PBE predicts that Ge6PbSi4Sn [Pm] (-4.5% biaxial strain in the (010) plane, other dimensions held) has a density of states within about 0.4 eV of the Fermi energy of 0.057 states/eV per atom, an elastic strain energy of 52.62 meV atom⁻¹ and an average in-plane stress (σxx + σyy)/2 (tensile > 0) of -8.192 GPa.
PBEsol gives Sb2Se3 [P61] (on the lattice of In2Se3) a mean nearest-neighbor separation of 2.620 angstrom and an average distance from the Sb site to the atoms in its nearest-neighbour shell of 2.796 angstrom.
PBEsol predicts that Cd3Hf2O9Sn [P3m1] (on the lattice of Pb3Hf2SnO9) has a mean nearest-neighbor separation of 2.081 angstrom and a Cd-site bond length averaged over the 3 nearest neighbours of 2.323 angstrom.
PBEsol predicts that PtNiGeSi [P21] has a volume per atom of 13.8 Å^3/atom.
PBEsol predicts that Nb4Si5W [R-3m] has a heat of formation of -0.11 eV/atom.
HSE06@PBE gives alpha-PbO2-type O2Sn [Pbcn] a calculated minimum vertical band gap of 3.000 eV. Measurements on O2Sn (Pbcn) find a band gap of 3.74 eV (film, optical transmission).
PBE predicts that AgAlCd2 [F-43m] has a volume per atom of 20.2 Å^3/atom.
PBEsol predicts that an atomically thin sheet of SSeZr has a mh* (harmonic average over directions) of 0.191 m0.
rSCAN gives Ga8S2Se3Te3 [Pm] a mh* (harmonic average over directions) of 0.329 m0.
r2SCAN gives HgPbO3 [R32] (-1% biaxial strain in the (0001) plane) (remark: doubtful) a density of states within about 0.2 eV of the Fermi energy of 0.094 states/eV per atom.
PET-OMat-S (machine-learned potential) gives Mg3S7SeZn5 [P3m1] (+2% biaxial strain in the (11-20) plane, other dimensions held) an elastic strain energy of 7.317 meV atom⁻¹ and an average in-plane stress (σxx + σyy)/2 (tensile > 0) of 2.605 GPa.
r2SCAN gives AsIn2P [P-4m2] (+4.5% uniaxial strain along [001]) a calculated minimum vertical band gap of 0.323 eV.
r2SCAN gives S2ScTl [P63/mmc] a lattice parameter a of 3.785 angstrom, a unit-cell parameter c of 14.96 angstrom, a crystal density of 5.607 g cm⁻³, a mean nearest-neighbor separation of 2.750 angstrom, a shortest center-to-vertex distance in the S coordination polyhedron of 2.603 angstrom and a distance from S to its farthest first-shell neighbor of 2.603 angstrom. As measured, it has a = 3.761, c = 14.942 Å (powder).
PBE gives Al4CuPt [P4/mmm] (at 2 GPa) a volume per atom of 16.9 Å^3/atom.
HSE06@PBE predicts that MgO6Sn2Zn [Cm] has a calculated minimum vertical band gap of 3.411 eV.
PET-OMat-S (machine-learned potential) gives W3MoSi8 [Immm] a volume per atom of 13.7 Å^3/atom.
PBEsol gives an atomically thin sheet of Br5ClGeMg a conduction band minimum below the vacuum level of 5.39 eV.
SevenNet-l3i5 (machine-learned potential) gives O6Sb2Sn [R3] an arithmetic mean of the Voigt and Reuss shear moduli of 15.06 GPa, an aggregate Young's modulus Y (VRH) of 40.05 GPa, a C11 of 64.81 GPa, a C12 of 51.13 GPa, a C13 of -0.18 GPa and a C33 of 120.8 GPa.
PBEsol gives Cu2CdSnO4 [P-3m1] (+1.5% biaxial strain in the (0001) plane) a lattice parameter a of 3.463 angstrom, a unit-cell parameter c of 11.36 angstrom, a crystal density of 5.944 g cm⁻³, a mean nearest-neighbor separation of 1.900 angstrom, a shortest center-to-vertex distance in the O coordination polyhedron of 1.751 angstrom and a distance from O to its farthest first-shell neighbor of 1.843 angstrom.
r2SCAN predicts that Al3As5Ga3Sb [Cm] (+1% biaxial strain in the (001) plane) has a mh* (harmonic average over directions) of 0.185 m0, an elastic strain energy of 2.284 meV atom⁻¹ and an average in-plane stress (σxx + σyy)/2 (tensile > 0) of 1.560 GPa.
PBE gives AsNbNi [Pnma] a volume per atom of 14.4 Å^3/atom.
PBEsol+SOC predicts that Al2InSb3 [P3m1] has a mh* (harmonic average over directions) of 0.072 m0.
PBEsol predicts that Ge2LaRu2 [I4/mmm] has a ρλ along the c-axis of 9.485 10⁻¹⁶ Ω m².
LAK gives rock-salt BrNa (-3.6% biaxial strain in the (001) plane) a calculated VBM–CBM gap of 5.46 eV. Experiment gives unstrained BrNa (Fm-3m) a band gap of 7.4 eV.
PET-OMat-S+D3(BJ) (machine-learned potential) gives AlAsIn3Sb3 [R3m] a C44 of 18.23 GPa, a Poisson's ratio (Voigt–Reuss–Hill average) of 0.301, a calculated Vickers hardness (empirical relation) of 3.292 GPa, a polycrystalline longitudinal elastic wave velocity vl of 3.801 km s⁻¹, a polycrystalline shear wave velocity of 2.027 km s⁻¹ and a Debye characteristic temperature from elastic data of 212.9 K.
PET-OMat-S (machine-learned potential) predicts that InBi [F-43m] (-2.4% biaxial strain in the (110) plane, other dimensions held) has an elastic strain energy of 10.19 meV atom⁻¹ and an average in-plane stress (σxx + σyy)/2 (tensile > 0) of -1.819 GPa.
GFN1-xTB (tight binding) gives CuPt-ordered Ga2PAs [R3m] (-1.5% biaxial strain in the (11-20) plane) (remark: without LO-TO splitting) an ω_max(Γ) of 319 cm⁻¹.
CHGNet 0.3.0 (machine-learned potential) predicts that FeLiO7P2 [P21] has a volume per atom of 12.3 Å^3/atom. In the lab, FeLiO7P2 (P21) shows a volume of 11.60 Å³/atom (diffraction).
PET-OMat-S (machine-learned potential) predicts that Ga3N5Y2 [I4/mmm] (remark: without LO-TO splitting) has an ω_max(Γ) of 745 cm⁻¹.
PBE gives HfO4Zr [P-4m2] (+1.6% uniaxial strain along [001], other dimensions held) a mean nearest-neighbor separation of 2.067 angstrom, a shortest center-to-vertex distance in the Hf coordination polyhedron of 2.062 angstrom and a distance from Hf to its farthest first-shell neighbor of 2.062 angstrom.
PET-OMAD-S (machine-learned potential) gives LiO2V [R-3m] (-3% uniaxial strain along [0001], other dimensions held) a lowest optical phonon frequency at Γ (imaginary shown as negative) of 320.2 cm⁻¹.
PET-OMat-S (machine-learned potential) predicts that Br3GaK [R3c] has a lowest optical phonon frequency at Γ (imaginary shown as negative) of -116.8 cm⁻¹.